Calculations on yttrium niobate (YNbO₄) [F4̄3m] with SevenNet-0+D3(BJ) (machine-learned potential) yield a polycrystalline longitudinal sound velocity of 5.497 km/s, a polycrystalline transverse sound velocity of 1.720 km/s and a θD^el of 181.6 K.
Calculations on Ba4PI4Br [C2/m] with DFT (r2SCAN) yield a mean separation ⟨d⟩ between iodine and its 3 closest neighbors of 3.466 Å and a mean separation ⟨d⟩ between bromine and its 3 closest neighbors of 3.415 Å.
Calculations on half-Heusler ScPdBi [F-43m] with MS2 yield a volume of 22.3 A^3/atom.
Calculations on TaSiGe [P4/nmm] with PET-OMAD-S (machine-learned potential) yield a Voigt–Reuss–Hill shear modulus of 91.05 GPa, a Young's modulus E in the Hill approximation of 229.5 GPa, a c11 of 232.9 GPa, a c12 of 130.9 GPa, a c13 of 101.9 GPa and a c33 of 302.0 GPa.
With DFT (PBEsol), we obtain for β-Si3N4 [P63/m] (+2% uniaxial strain along [0001]) a lowest zone-center optical phonon frequency (negative if imaginary) of 169.8 cm-1, a direction-averaged lattice contribution to the thermal conductivity at 300 K of 155.1 W/m·K, an in-plane (⊥ c) lattice thermal conductivity at 300 K of 105.5 W/m·K, a lattice thermal conductivity parallel to c (300 K) of 254.4 W/m·K and a mean κ_lat of the monoisotopic crystal at T = 300 K of 161.9 W/m·K. When unstrained Si3N4 (P63/m) is measured, the thermal conductivity is 29 W/(m K) (ceramic, hot-pressed sintered body) and the thermal conductivity is 69 W/(m K) (in the basal plane, 300 K). When unstrained Si3N4 (β, P63/m) is measured, the thermal conductivity is 180 W/(m K) (along c, from thermal diffusivity).
With Stillinger-Weber (force field), we obtain for Cd₄SSeTe₂ [P4̄2m] a Voigt–Reuss–Hill shear modulus of 25.44 GPa, a Young's modulus E in the Hill approximation of 64.92 GPa, a c11 of 74.81 GPa, a c12 of 32.49 GPa, a c13 of 35.70 GPa and a c33 of 77.50 GPa.
Calculations on CN2OS2 [P212121] (at 2 GPa) with GW (G₀W₀@PBEsol) yield a calculated band gap Eg of 4.06 eV.
Calculations on RbCaAs [P4/nmm] with SCAN yield a volume of 34.9 A^3/atom.
With DFT (r2SCAN), we obtain for Hf₂CrMn₃ [R3̄m] (+1.5% strain along the [11̄00] axis, no transverse cell relaxation) (remark: doubtful) a mean distance to the closest neighbouring atom of 2.641 Å, a shortest Hf–neighbor distance in the first coordination shell of 2.917 Å and a longest Hf–X distance (X = first-shell neighbor) of 3.201 Å.
With DFT-LDA, we obtain for ilmenite-type zinc metastannate [R3̄] ((0001) plane strained biaxially by +1.5%) a calculated band gap Eg of 1.34 eV. In the lab, unstrained ZnSnO3 (R-3) shows a band gap of 3.7 eV (powder, optical absorption).
With r2SCAN+rVV10, we obtain for NbW₃ [P4/mmm] an average DOS within approximately ±0.2 eV of the Fermi level of 0.373 states/eV per atom and an avg. Fermi velocity vF of 8.042 10⁵ m/s.
With DFT (PBEsol), we obtain for Y₃Ir₂Zn [P4/mmm] (remark: doubtful: the cell is unstable against strain in DFT) a c11 of 117.2 GPa, a c12 of 132.7 GPa, a c13 of 78.21 GPa, a c33 of 143.5 GPa and a c44 of 54.73 GPa.
Calculations on RbCsTl2BrCl3 [Pm] with DFT (r2SCAN) (remark: doubtful) yield a hole effective mass (harmonic mean over directions) of 1.356 mₑ.
With DFT (PBEsol), we obtain for half-Heusler TiPtGe [F4̄3m] (biaxially strained by +3% in the (110) plane, cell otherwise fixed) a static relative permittivity of 26.3.
Calculations on Hg₂WMoN₄ [P6̄m2] with MACE-MPA-0 (machine-learned potential) (remark: doubtful: it relaxed to a cell whose proportions differ from the given one's by over 8%) yield a lowest zone-center optical phonon frequency (negative if imaginary) of -36.90 cm-1.
Calculations on potassium niobate (KNbO₃) [Amm2] (strained +1.12% in shear between [001] and [100]) with hybrid DFT (HSE06) yield a calculated band gap Eg of 3.50 eV.